First-principles data

formula; space group; system; observed; theory; remark; result
Ti4MoC5; R-3m; W substituting for Ti (site 1 of 2), 1 in 16; -; HSE06 hybrid DFT; -; DOS within ~0.4 eV of EF 0.220 states/eV per atom
hexagonal TaNbC2; P-6m2; substitutional silicon on the carbon site (next to 3 Nb and 2 Ta), 1 in every 16 substituted; -; DFT (PBEsol); doubtful; DOS within ~0.4 eV of EF 0.383 states/eV per atom
monoclinic Cs2BaI4; C2/m; -; -; DFT (PBEsol); -; lowest zone-center optical phonon frequency (negative if imaginary) 29.64 cm-1
hexagonal Y3AgAl3Ge2 (10-10) surface; P-62m; thickness t = 12.1 Å; -; r2SCAN meta-GGA; -; "average nearest-neighbor distance ⟨dNN⟩ 2.755 Å; film thickness (nucleus to nucleus) 10.96 Å; shortest nearest-neighbor distance 2.641 Å"
orthorhombic SrCu2O3; Pmmn; -; -; SevenNet-0 (machine-learned potential); -; E_f -1.4 eV atom⁻¹
triclinic Ga3AlP2SbAs; P1; -; -; r2SCAN meta-GGA; -; E_f -0.4 eV atom⁻¹
cubic PtCuAl; F-43m; -; -; r2SCAN meta-GGA; -; E_f -0.5 eV atom⁻¹
rhombohedral Y2CBr2; R-3m; atomically thin sheet, 3L; -; DFT-LDA; -; EA 5.1 eV
rhombohedral La2Pd6B; R-3m; substitutional aluminum on the boron site, 1 in every 4 substituted; -; r2SCAN meta-GGA; -; DOS within ~0.4 eV of EF 0.318 states/eV per atom
triclinic BiTeSeCl4; P-1; -; -; r2SCAN+D3(BJ); -; E_f -0.8 eV atom⁻¹
WCo; R-3m; (10-10) surface, 4.6 Å film; -; HSE06 hybrid DFT; -; net magnetic moment μ 0.7 Bohr magnetons per atom
monoclinic RhNiSiGe3; Cm; -; -; r2SCAN meta-GGA; -; average volume per atom 16 Å3/atom
monoclinic In2Ga4Te3S3; Cm; atomically thin sheet, 2L; -; vdW-DF-cx; doubtful; ionisation energy 5.5 eV
monoclinic In2GaSbP2; C2/m; -; -; DFT (PBEsol); -; "DOS within ~0.4 eV of EF 0.410 states/eV per atom; ΔH_mix relative to In2GaSb3 (C2/m) and In2GaP3 (C2/m) 8.283 meV/atom"
tetragonal bismuth oxyselenide (Bi2O2Se); I4/mmm; substitutional gallium on the bismuth site, 1 in every 10 substituted; -; DFT (PBEsol); -; "theoretical largest gap near EF 0.522 eV; theoretical highest occupied to lowest unoccupied eigenvalue gap 0.522 eV"
cubic MgZrIrAl; F-43m; -; -; vdW-DF3-opt1; -; theoretical minimum direct band gap 1.385 eV
Sc2InGaN4; Pmmm; neutral Sc vacancy, 32-atom cell; -; HSE06 hybrid DFT; doubtful: the moment doesn't fit the electron count, so bands are partly filled on this k-mesh; "theoretical largest gap near EF 0.735 eV; theoretical highest occupied to lowest unoccupied eigenvalue gap 0.000 eV; net μ_spin per cell 2 Bohr magnetons; largest single-site spin moment (m_max) 0.389 Bohr magnetons"
wurtzite InN; P63mc; Li substituting for In, 1 in 18; -; DFT (PBEsol); doubtful; ΔE_sub 2.7 eV
tetragonal Fe5Al4Si (110) surface; P4/mmm; thickness t = 6.0 Å; -; PBEsol+DMFT; -; theoretical energy band gap 0.0 eV
monoclinic CsRbHOCl (010) surface; Cm; thickness t = 8.6 Å; -; HSEsol; -; theoretical minimum direct band gap 4.101 eV
SiSe2; P-4m2; -; SiSe2 (Ibam): volume = 28.25 Å³/atom (diffraction); SCAN+rVV10; -; average volume per atom 25 Å3/atom
tetragonal YbNi4As2 (001) surface; P42/mnm; thickness t = 9.2 Å; -; HSE06 hybrid DFT; -; E_vac − EF 4.2 eV
trigonal InGa2TeSe2; P3m1; substitutional bismuth on the tellurium site (site 2 of 2), 1 in every 8 substituted; -; PBEsol+D3(BJ); doubtful: the moment doesn't fit the electron count, so bands are partly filled on this k-mesh; "net μ_spin per cell 0.554 Bohr magnetons; largest single-site spin moment (m_max) 0.104 Bohr magnetons"
Rb2LiCrI6; -; (10-10) thin film, with a thickness of about 14 Å, orientation given in the ordered crystal's own axes; -; HSE03; -; largest single-site spin moment (m_max) 3.226 Bohr magnetons